- CaCuO2 [P4/mmm, no. 123]: r²SCAN+U bulk modulus 136 GPa [experiment: bulk modulus = 96 GPa]
- Ge9Se2 [P-3m1]: r²SCAN+rVV10 mean surface energy of the equilibrium shape 0.41 J/m², share of the equilibrium shape on its main form of face 69 %, flatness of the equilibrium shape 4.19, elongation of the equilibrium shape 1, sphericity of the equilibrium shape 0.66, formation energy of a 5 nm particle 0.073 eV per atom
- Zn23N16 [P1]: DFT-r2SCAN net moment 0.0 μB per atom
- Fe4NiSn4 [C2/m, no. 12]: DFT-r2SCAN density 7.82 g/cm³, energy above competing phases 202 meV/atom, cohesive energy 3.89 eV/atom, states at Fermi level 0.54 per eV per atom
- orthorhombic lutetium orthoaluminate: DFT-r2SCAN net moment 0.0 μB per atom
- Hg3Zn3Se4S2 [Fdd2, no. 43]: DD-r²SCANH with spin-orbit coupling excess of the least direct gap over the band gap by DD-r2SCANH 0.00 eV
- Zr2MnGe2 [P4/mbm]: DFT-r2SCAN density 7.06 g/cm³, energy above competing phases 73 meV/atom, cohesive energy 5.18 eV/atom, states at Fermi level 0.62 per eV per atom
- Y5Pt7Se2 [I4/mmm]: DFT-r2SCAN density 11.41 g/cm³, energy above competing phases 20 meV/atom, cohesive energy 6.11 eV/atom, states at Fermi level 0.35 per eV per atom
- Li4CoNi2CuSn4 [P21/m, no. 11]: DFT-r2SCAN largest atomic moment 1.50 μB, magnetisation 0.00 T, size of the spin polarisation at Fermi level 0.00 %, lead of parallel spins over the best other order -11 meV per magnetic atom
- La2CuN2 [I4/mmm]: DFT-r2SCAN bulk modulus 111 GPa
- SrGeN2 [I-42d, no. 122]: DFT-PBEsol density 5.52 g/cm³, energy above competing phases 20 meV/atom
- ordered Hg0.25Cd0.75Te [P-43m, no. 215], Ag(i) center: r²SCAN+rVV10 volume that one added Ag atom takes up 19.3 Å³, change of the cell's net moment with one Ag atom added 0.00 μB